Calculated properties

PdPtSe2S2 (space group #14), Se(S)[0] defect, 24-site supercell, all Δμ = 0 relative to the elemental phases by rev-vdW-DF2 → formation energy 0.21 eV
Zn3Li (space group #194), Ag(Zn) defect, doped with 16.7% silver by LDA → density of states within about 0.4 eV of the Fermi level 0.250 states/eV per atom
(001)-oriented ReW2 surface (space group #69), 13.2 Å thin film by revPBE → density of states at the Fermi level 0.880 states/eV per atom
chalcopyrite MgSiN2 (space group I-42d) by LDA → formation energy -1.47 eV per atom
ordered Ga0.4Al0.6 (space group #12), Li(Ga) defect, 1/16 substitution by PBE → substitution energy -0.58 eV
(11-20)-oriented FeCo surface (space group #187), 6.2 Å thin film by r2SCAN → density of states within about 0.2 eV of the Fermi level 0.675 states/eV per atom, largest spin moment on one atom 3.081 μB
(110)-oriented ordered Ge0.25Si0.75 surface (space group #63), 12.7 Å film with H-terminated surfaces by GLLB-SC → computed band gap 1.46 eV
NbC (space group #194), Va(Nb)[0] defect, 36-site supercell by PBE → density of states within about 0.4 eV of the Fermi level 0.468 states/eV per atom
MoWS2Te2 (space group #8) by PET-OMAD-S+D3(BJ) (machine-learned potential) → shear modulus (Hill average) 38.89 GPa, Young's modulus (Hill average) 97.52 GPa, Poisson's ratio (Hill average) 0.254
Al4Ni (space group #166), Al(i)[0] defect, 35-site supercell, μ_Al at the Al-rich limit by SevenNet-0 (machine-learned potential) → formation energy 1.42 eV
MoReSn2S8 (space group P3m1), neutral S vacancy (site 1 of 8), 36-atom cell by PBE+D3(BJ) → density of states within about 0.4 eV of the Fermi level 0.329 states/eV per atom
GaS (space group #160), atomically thin sheet, 3L by PET-MAD-S 1.6+D3(BJ) (machine-learned potential) → cleavage energy 0.30 J/m²
Ge2CO2 (space group #119) by PBE+D3(BJ) → computed widest gap near the Fermi level 1.392 eV, computed gap between filled and empty levels 1.392 eV
ordered W0.25Mo0.75Te2 (space group #44), Va(Te)[0] defect (site 1 of 4), 24-site supercell by HSE06@PBE → computed widest gap near the Fermi level 0.611 eV, computed gap between filled and empty levels 0.611 eV
AgThPO, (100) surface slab, approximately 8 Å thick, indexed in the ordered unit cell, with Hf on the outermost Th sites by HSE06 → computed smallest direct gap 0.896 eV
BN (space group #187) by HSE06 (remark: doubtful: the step to a band edge, which was taken from another method's bands, may not hold here) → computed band gap 5.70 eV [expt.: optical gap 6.04 eV (deep-UV cryogenic micro-photoluminescence of the exciton)]